DFT results

GW (G0W0 from PBE) gives rhombohedral ScInN2 (R-3m, No. 166) (at 4 gigapascals) a theoretical minimum direct band gap of 3.235 eV. DFT-LDA predicts that orthorhombic Al3PAs2 (Imm2, No. 44) has a theoretical minimum direct band gap of 1.487 eV. GGA-PBE gives orthorhombic CdZnS2 (Ima2, No. 46) ((100) in-plane biaxial strain of -3%) a theoretical minimum direct band gap of 1.371 eV. TPSS gives RbKNb2O6 (P4/mmm) (+1.6% uniaxial strain along [001]) a theoretical minimum direct band gap of 1.605 eV. GGA-PBEsol gives layered hexagonal aluminum nitride ((10-10) in-plane biaxial strain of +1.5%) a theoretical minimum direct band gap of 3.187 eV. In experiments on AlN (F-43m), the smallest direct gap is 5.93 eV (film, spectroscopic ellipsometry). HSE06@PBE gives 3R-gallium selenide ((0001) in-plane biaxial strain of -1.5%) a theoretical minimum direct band gap of 1.849 eV. As measured, unstrained GaSe (R3m) has a band gap of 2.0 eV. GGA-PBE gives orthorhombic MgHgF4 (Cmmm, No. 65) ((100) in-plane biaxial strain of +1.6%) a theoretical minimum direct band gap of 2.315 eV. GGA-PBEsol predicts that tetragonal LiBiZr2O6 (P4/mmm, No. 123) has a theoretical minimum direct band gap of 2.291 eV. HSE06@PBE predicts that ferroelectric LiNbO3 (R3c) has a theoretical minimum direct band gap of 5.501 eV. Experimentally, LiNbO3 (R3c) has a smallest direct gap of 4.3 eV (single crystal, 298 K, direct transition). optB88-vdW predicts that ScN (P63/mmc) (+1.5% biaxial strain in the (0001) plane, other dimensions held) has a theoretical minimum direct band gap of 1.218 eV. In experiments on unstrained ScN (rock-salt, Fm-3m), the smallest direct gap is 2.1 eV. HSE06@PBE predicts that h-boron nitride (ε_[1-100] = -3%, uniaxial) has a theoretical minimum direct band gap of 4.902 eV. Measurements on BN (hexagonal (layered), P63/mmc) find a smallest direct gap of 6.42 eV (film, 300 K, photocurrent excitation spectroscopy). HSE predicts that trigonal titanium dioxide (P3221, No. 154) has a theoretical minimum direct band gap of 4.992 eV. In the lab, TiO2 (anatase, I41/amd) shows a smallest direct gap of 3.98 eV (experiment quoted from earlier work). GW (G0W0 from PBEsol) predicts that beta-sodium disulfide (P63/mmc, No. 194) ((11-20) in-plane biaxial strain of -1.5%) has a theoretical minimum direct band gap of 2.858 eV. HSE06@PBE predicts that cubic Ge5SiN8 (F-43m, No. 216) (+1.5% strain along [001], no Poisson relaxation) has a theoretical minimum direct band gap of 2.889 eV. HSE06@PBE gives monoclinic RuSbS (P21/c, No. 14) (ε_[010] = +1.5%, uniaxial) a theoretical minimum direct band gap of 1.788 eV. HSE gives Al5GaP6 (P31m) a theoretical minimum direct band gap of 2.951 eV.